Calculated properties

When the (011) surface of CsGeTaS5 (P-1) is calculated with r²SCAN (remark: on (011), next to S and Ta), the E$_{FS}$(H$_{2}$ dissociation, adjacent fragments, r²SCAN) is 1.22 eV.
We ran r²SCAN on the (31-1) surface of La4Zn2N (C2/m) and found that its surface formation energy is 0.73 J/m2.
When the (101) face of YMoN$_{2}$ (Pnma, no. 62) is calculated with r²SCAN, the surface formation energy is 2.02 J/m2.
We ran HSE on RbIn$_{3}$S$_{5}$ (P2/m, no. 10) and found that its calculated E$_{g}$ (direct) is 2.11 eV.
We ran r²SCAN on the (10$\bar{2}$) face of triclinic Mn$_{4}$Al$_{11}$ and found that its surface formation energy is 1.54 J/m2.
When AgCu$_{8}$Hg$_{4}$Si$_{3}$Te$_{8}$Se$_{8}$ (C2, no. 5) is calculated with r²SCAN+rVV10, the compression modulus is 59 GPa.
We ran HSE on Y$_{6}$TeO$_{12}$ (R$\bar{3}$, no. 148) and found that its minimum vertical separation between the two lowest conduction bands near the CBM (HSE06, up to 5 eV) is 1.85 eV.
When FeTiO$_{3}$ (R3c, no. 161) is calculated with HSE, the cell volume per atom is 10.4 Å3/atom. In the lab, FeTiO3 (R-3) shows a volume of 10.53 Å³/atom (diffraction).